Formula; Symmetry; Case; Functional; Result; observed
Au4AgCu2; Pbam; -; r²SCAN; "a 5.357 Å; lattice parameter b 10.34 Å; unit-cell edge length c 4.197 Å"; -
potassium magnesium cadmium arsenide (KMg2Cd2As3); R-3m; -; r²SCAN; "a 4.447 Å; unit-cell edge length c 35.95 Å"; -
ordered Cd0.8Hg0.2S0.8Te0.2; Cm; -; r²SCAN; "a 14.11 Å; lattice parameter b 4.267 Å; unit-cell edge length c 10.42 Å"; -
lithium calcium gallium nitride (LiCaGaN2); P21/c; cobalt at the lithium position (Co_Li), 25% Co doping; r²SCAN; "a 5.829 Å; lattice parameter b 6.904 Å; unit-cell edge length c 5.883 Å; average bond length at the dopant site (7 nearest neighbors) 2.329 Å; relative change in mean atomic volume 1.073 %"; -
TiSnS3Se; Imm2; tellurium at the selenium position (Te_Se), site fraction 1/6; r²SCAN; "a 7.049 Å; lattice parameter b 7.596 Å; unit-cell edge length c 10.45 Å; average bond length at the dopant site (4 nearest neighbors) 2.948 Å; relative change in mean atomic volume 1.524 %"; -
Heusler MnFe2Si; -; -; GGA-PBEsol; "a 5.520 Å; density 7.691 g/cm³; average distance from each atom to its closest neighbor 2.390 Å; mean nearest-neighbour (NN) distance of silicon for a coordination number of 8 2.390 Å"; a = 5.663 Å (L2_1 full Heusler, 300 K, powder XRD)
ordered Ga0.6Al0.4P0.6Sb0.4; R3m; -; r²SCAN; "a 4.056 Å; unit-cell edge length c 49.85 Å"; -
Co-Cu compound Co7Cu3; P-6m2; silver at the copper position (Ag_Cu) (site 2 of 2), 11.1% Ag doping; GGA-PBEsol; "a 2.471 Å; unit-cell edge length c 20.50 Å; average bond length at the dopant site (12 nearest neighbors) 2.546 Å; relative change in mean atomic volume 1.671 %"; -